With LDA, we obtain for galena (PbS) (remark: without LO-TO splitting) a top zone-centre optical mode of 77 cm^-1. Measurements on PbS (Fm-3m) find a highest zone-centre phonon of 65.04 cm⁻¹ (300 K, zone-centre TO phonon).